[HSE06] Te₂V (R3m, no. 160): total magnetic moment per atom = 0.33 μB/atom
[PBEsol+SOC] B₂Fe₂Tb (I4/mmm, no. 139): total magnetic moment per atom = 1.39 μB/atom
[LDA (VWN)] L12 MnPt₃ (Pm3̄m, no. 221): total magnetic moment per atom = 1.04 μB/atom [measured: saturation moment per atom 1.01 μB]
[optPBE-vdW] FeNiPt₂ (Cmmm, no. 65): total magnetic moment per atom = 1.17 μB/atom
[PBEsol] S₈SiV₄ (F4̄3m, no. 216), on the lattice of V4SiSe8: total magnetic moment per atom = 0.30 μB/atom
[PBEsol] MoO₂Y₂ (I4/mmm, no. 139) (remark: not the ground state): total magnetic moment per atom = 0.76 μB/atom
[PBEsol] FeNi₂S₄ (C2/m, no. 12) (remark: doubtful: it relaxed to a cell whose proportions differ from the given one's by over 8%): total magnetic moment per atom = 0.05 μB/atom
[SCAN+rVV10] CoPdCu2N (P4/mmm), -3% biaxial strain in the (001) plane: total magnetic moment per atom = 0.34 μB/atom
[r2SCAN] Cd₄Mo (Im3̄m, no. 229): total magnetic moment per atom = 0.72 μB/atom
[r2SCAN] NiPd₂ (I4/mmm, no. 139), +3% uniaxial strain along [001]: total magnetic moment per atom = 0.53 μB/atom
[MGGAC] corundum O₃V₂: total magnetic moment per atom = 0.80 μB/atom
[r2SCAN+rVV10] Hg₃Mn₃Se₄Te₂ (P3m1, no. 156) (remark: not the ground state): total magnetic moment per atom = 1.25 μB/atom
[HISS] InO₆V₃ (R3, no. 146): total magnetic moment per atom = 0.60 μB/atom
[r2SCAN] YZrCu2 (Fm-3m) (remark: doubtful): total magnetic moment per atom = 0.22 μB/atom
[PBEsol] CaCrOSe (Pmn2₁, no. 31), on the lattice of CaCrOS: total magnetic moment per atom = 0.00 μB/atom
[r2SCAN+rVV10] TiMnPb (P63/mmc) (remark: doubtful): total magnetic moment per atom = 0.68 μB/atom